| Formula | Symmetry | Theory | Result | lab value |
|---|---|---|---|---|
| LaRu4Sb12 | Im-3 | BLYP | isotropic shear modulus 43.1 GPa; isotropic Young's modulus 109 GPa; isotropic Poisson's ratio 0.261; elastic constant C11 154 GPa; elastic constant C12 37.3 GPa; elastic constant C13 37.3 GPa | C11 167.6 GPa (single crystal, 77 K, ultrasound) |
| Mn3O4 | I41/amd | BEEF-vdW | isotropic shear modulus 42.6 GPa; isotropic Young's modulus 113 GPa; isotropic Poisson's ratio 0.329; elastic constant C11 232 GPa; elastic constant C12 74.8 GPa; elastic constant C13 78.3 GPa | - |
| hexagonal close-packed Tl | - | DFT (LDA) | isotropic shear modulus 6.85 GPa; isotropic Young's modulus 19.5 GPa; isotropic Poisson's ratio 0.425; elastic constant C11 49.1 GPa; elastic constant C12 42.0 GPa; elastic constant C13 36.3 GPa | shear modulus 2.8 GPa (hexagonal), Young's modulus 7.89 GPa, Poisson's ratio 0.45 (α-Tl, hcp), C11 40.8 GPa (hexagonal, single crystal, 298 K, adiabatic), C12 36.6 GPa (hexagonal, single crystal, 298 K), C13 29 GPa (hexagonal, single crystal, 298 K, adiabatic) |
| α-Zr | P63/mmc | RPBE | isotropic shear modulus 36.3 GPa; isotropic Young's modulus 95.9 GPa; isotropic Poisson's ratio 0.321; elastic constant C11 142 GPa; elastic constant C12 59.0 GPa; elastic constant C13 61.3 GPa | shear modulus 35 GPa (hcp), Young's modulus 94.5 GPa, Poisson's ratio 0.33 (α, hcp, polycrystal), C11 144 GPa, C12 72.8 GPa (hcp, single crystal, 298 K), C13 65 GPa (hexagonal, single crystal, 298 K) |
| A15 Mo3Si | Pm-3n | revPBE | isotropic shear modulus 127 GPa; isotropic Young's modulus 323 GPa; isotropic Poisson's ratio 0.278; elastic constant C11 454 GPa; elastic constant C12 137 GPa; elastic constant C13 137 GPa | Young's modulus 294.2 GPa (293 K), C11 505 GPa (single crystal, nanoindentation) |
| gahnite (ZnAl2O4) | - | vdW-DF2 | isotropic shear modulus 100 GPa; isotropic Young's modulus 253 GPa; isotropic Poisson's ratio 0.261; elastic constant C11 260 GPa; elastic constant C12 134 GPa; elastic constant C13 134 GPa | shear modulus 95.1 GPa (gahnite, Voigt-Reuss-Hill average, Brillouin scattering), Young's modulus 242 GPa (spinel, ceramic, fully dense), C11 295 GPa (spinel, single crystal, 298 K, Brillouin scattering), C12 163 GPa (spinel, single crystal, 298 K, Brillouin scattering) |
| rocksalt EuSe | - | DFT (r2SCAN) | isotropic shear modulus 34.4 GPa; isotropic Young's modulus 83.1 GPa; isotropic Poisson's ratio 0.209; elastic constant C11 123 GPa; elastic constant C12 9.9 GPa; elastic constant C13 9.9 GPa | C11 116 GPa (cubic, 77 K), C12 12 GPa (cubic, 77 K) |
| C15 CaAl2 | Fd-3m | r2SCAN0 | isotropic shear modulus 44.2 GPa; isotropic Young's modulus 107 GPa; isotropic Poisson's ratio 0.209; elastic constant C11 127 GPa; elastic constant C12 28.3 GPa; elastic constant C13 28.3 GPa | Young's modulus 85.5 GPa (nanoindentation), C11 97 GPa |
| hexagonal Fe2P | - | DFT (LDA) | isotropic shear modulus 119 GPa; isotropic Young's modulus 312 GPa; isotropic Poisson's ratio 0.313; elastic constant C11 418 GPa; elastic constant C12 236 GPa; elastic constant C13 187 GPa | - |
| KF | Fm-3m | DFT (PBEsol) | isotropic shear modulus 18.1 GPa; isotropic Young's modulus 45.9 GPa; isotropic Poisson's ratio 0.269; elastic constant C11 69.7 GPa; elastic constant C12 14.8 GPa; elastic constant C13 14.8 GPa | shear modulus 16.88 GPa (rock salt, 298 K, Hill average of single-crystal constants, ultrasonic pulse), Young's modulus 41 GPa, Poisson's ratio 0.274 (298 K), C11 68.63 GPa (single crystal, 200 K), C12 14.6 GPa (single crystal, 300 K) |
| zircon-type TmPO4 | - | DFT (PBE) | isotropic shear modulus 67.7 GPa; isotropic Young's modulus 175 GPa; isotropic Poisson's ratio 0.295; elastic constant C11 259 GPa; elastic constant C12 29.0 GPa; elastic constant C13 96.7 GPa | Young's modulus 162 GPa (polycrystal, 98% dense), Poisson's ratio 0.303 (polycrystal, 98% dense) |
| orthorhombic BeSiN2 | - | DFT (LDA) | isotropic shear modulus 181 GPa; isotropic Young's modulus 434 GPa; isotropic Poisson's ratio 0.198; elastic constant C11 521 GPa; elastic constant C12 132 GPa; elastic constant C13 87.4 GPa | - |
| pyrochlore Y2Ti2O7 | - | DFT (r2SCAN) | isotropic shear modulus 110 GPa; isotropic Young's modulus 280 GPa | - |
| ferroelectric LiNbO3 | - | r2SCAN0 | isotropic shear modulus 73.8 GPa; isotropic Young's modulus 185 GPa; isotropic Poisson's ratio 0.252; elastic constant C11 222 GPa; elastic constant C12 63.3 GPa; elastic constant C13 72.5 GPa | shear modulus 68 GPa, Young's modulus 170 GPa, Poisson's ratio 0.261 (trigonal, single crystal, 298 K, Hill average of single-crystal constants, adiabatic, ultrasonic pulse), C11 202 GPa (single crystal, 298 K), C12 55.61 GPa (single crystal, constant electric field, ultrasonic), C13 75 GPa (trigonal, single crystal, 293 K, ultrasonic) |
| berndtite (SnS2) | P-3m1 | r2SCAN+D4 | isotropic shear modulus 21.6 GPa; isotropic Young's modulus 53.5 GPa; isotropic Poisson's ratio 0.236; elastic constant C11 134 GPa; elastic constant C12 35.0 GPa; elastic constant C13 9.8 GPa | - |
| cubic BN | - | r2SCAN+D4 | isotropic shear modulus 408 GPa; isotropic Young's modulus 912 GPa; isotropic Poisson's ratio 0.118; elastic constant C11 832 GPa; elastic constant C12 180 GPa; elastic constant C13 180 GPa | shear modulus 399 GPa (zincblende, single crystal, Brillouin scattering), Young's modulus 909 GPa (cubic, polycrystal, 298 K), Poisson's ratio 0.12 (single crystal, dense-aggregate value from single-crystal elastic constants), C11 820 GPa (cubic (c-BN)), C12 190 GPa (cubic, 298 K) |